{"formula": "LiPSe₂", "sg": "Cm", "xc": "DFT-PBEsol", "remark": "doubtful: the gap is so narrow that the bands may be inverted", "harmonic average of the effective mass of holes over crystal directions [mₑ]": 0.044}
{"formula": "rock-salt LaS", "sg": "Fm-3m", "xc": "PBE+D3", "density of electronic states g(E) within roughly 0.2 eV on either side of the Fermi level [states/eV per atom]": 0.475, "mean Fermi velocity ⟨vF⟩ [10⁵ m/s]": 8.519}
{"formula": "common salt (NaCl)", "case": "-1% uniaxial strain parallel to [001]", "xc": "DFT (LDA)", "theoretical Eg^dir [eV]": 5.016, "experimental value": "unstrained NaCl (NaCl structure, Fm-3m): band gap = 8.5 eV (approximate value)"}
{"formula": "AlZnMn₂", "sg": "P4/mmm", "case": "-0.8% uniaxial strain parallel to [001]", "xc": "DFT-PBEsol", "average Poisson strain [%]": 0.278}
{"formula": "FeCo3", "sg": "Pm-3m", "xc": "r2SCAN+rVV10", "net spin moment [μB per atom]": 2.03}
{"formula": "cuprite (red copper oxide)", "xc": "DFT-PBEsol", "ρ_calc [g/cm³]": 6.270, "average nearest-neighbour interatomic distance [Å]": 1.832, "unit-cell parameter a [Å]": 4.232, "average Cu-site bond length (2 nearest neighbors) [Å]": 1.832, "experimental value": "density = 6.1 g/cm³ (Cu2O type, 293 K, X-ray density), a = 4.27 Å (cubic, 300 K)"}
{"formula": "ordered CuIn₀.₅Al₀.₅O₂", "sg": "P2/m", "xc": "hybrid DFT (HSE06)", "theoretical band gap [eV]": 2.34}
{"formula": "In₃Se₂S", "case": "two-dimensional (2D) nanosheet", "xc": "PBEsol+D3(BJ)", "remark": "doubtful", "ionization potential [eV]": 5.98}
{"formula": "spinel zinc iron oxide", "sg": "Fd-3m", "case": "antiferromagnetic order between adjacent (001) planes", "xc": "DFT-PBEsol", "remark": "doubtful", "density of electronic states g(E) within roughly 0.4 eV on either side of the Fermi level [states/eV per atom]": 0.782, "highest spin moment of any atom [Bohr magnetons]": 1.076, "E − EFM (reference started ferromagnetic) [meV per Fe atom]": -312.6, "experimental value": "ZnFe2O4 (spinel, Fd-3m): ordered moment = 4 μB (for Fe, extrapolated to 0 K)"}
{"formula": "SnPb₂S₂Te", "sg": "Immm", "case": "biaxially strained by -1.5% in the (001) plane", "xc": "DFT-PBEsol", "strain energy [meV per atom]": 4.218, "⟨σ∥⟩ (tension positive) [GPa]": -1.560}
{"formula": "HfLi₈O₆", "sg": "R-3", "case": "biaxially strained by +2.4% in the (0001) plane", "xc": "HSE06@PBE", "theoretical Eg^dir [eV]": 7.050}
{"formula": "ordered Ta₀.₅Nb₀.₅P", "sg": "Imm2", "case": "biaxially strained by +1% in the (010) plane", "xc": "DFT-PBEsol", "strain energy [meV per atom]": 3.319, "⟨σ∥⟩ (tension positive) [GPa]": 3.150}
{"formula": "CdCl2-type cadmium dibromide", "sg": "R-3m", "xc": "PBE+D3(BJ)", "theoretical band gap [eV]": 2.72, "experimental value": "band gap = 4.5 eV"}
{"formula": "trigonal trimagnesium diantimonide", "xc": "DFT (r2SCAN)", "mean atomic volume [Å³ per atom]": 26.2, "experimental value": "volume = 26.18 Å³/atom (diffraction)"}
{"formula": "rock-salt yttrium monosulphide", "sg": "Fm-3m", "xc": "WC", "density of electronic states g(E) within roughly 0.2 eV on either side of the Fermi level [states/eV per atom]": 0.440, "mean Fermi velocity ⟨vF⟩ [10⁵ m/s]": 8.968}
{"formula": "iron monosilicide (FeSi)", "sg": "P6₃/mmc", "case": "starting prototype: NiAs", "xc": "MACE-MPA-0 (machine-learned potential)", "mean atomic volume [Å³ per atom]": 11.0}
{"formula": "ordered InHf₀.₅Zr₀.₅Si", "sg": "P-3m1", "xc": "WC", "density of electronic states g(E) within roughly 0.2 eV on either side of the Fermi level [states/eV per atom]": 0.752}
{"formula": "Hf2TiGeO8", "sg": "P2/m", "xc": "SevenNet-0 (machine-learned potential)", "formation energy per atom [eV atom⁻¹]": -2.93}
{"formula": "Al₃SbAs₂", "sg": "Imm2", "xc": "PET-OMat-S (machine-learned potential)", "VRH shear modulus G [GPa]": 35.53, "modulus of elasticity (Hill average) [GPa]": 89.08, "νH": 0.254, "empirically predicted hardness HV [GPa]": 5.365, "longitudinal acoustic velocity (polycrystalline average) [km s⁻¹]": 5.316, "S-wave velocity of the polycrystalline material [km s⁻¹]": 3.054}
{"formula": "WTi₄C₅", "sg": "R-3m", "xc": "DFT-PBE", "density of electronic states g(E) within roughly 0.2 eV on either side of the Fermi level [states/eV per atom]": 0.246}
{"formula": "barium calcium tungsten oxide (Ba₂CaWO₆)", "sg": "I4/m", "case": "biaxially strained by -4.5% in the (110) plane", "xc": "DFT (r2SCAN)", "lattice parameter c [Å]": 8.083, "ρ_calc [g/cm³]": 7.037, "average nearest-neighbour interatomic distance [Å]": 2.096, "shortest bond length from Ca to its first coordination sphere [Å]": 2.155, "maximum distance from Ca to its first-shell neighbors [Å]": 2.391, "out-of-plane strain normal to (110) [%]": 3.147, "experimental value": "unstrained Ba2CaWO6 (I4/m): a = 5.936, c = 8.393 Å (powder X-ray diffraction)"}
{"formula": "Ni₅CoIr₂Si₈", "sg": "Pm", "case": "biaxially strained by +4.5% in the (001) plane", "xc": "DFT-PBE", "maximum distance from Si to its first-shell neighbors [Å]": 2.862, "out-of-plane strain normal to (001) [%]": -4.429}
{"formula": "ordered AlP₀.₇₅As₀.₂₅", "sg": "Amm2", "case": "biaxially strained by +2% in the (001) plane", "xc": "DFT-PBE", "maximum distance from Al to its first-shell neighbors [Å]": 2.471, "out-of-plane strain normal to (001) [%]": -1.979}
{"formula": "BiAlPb₂O₆", "sg": "Fm-3m", "case": "under 12 GPa pressure", "xc": "DFT (r2SCAN)", "remark": "doubtful", "harmonic average of the effective mass of holes over crystal directions [mₑ]": 0.587}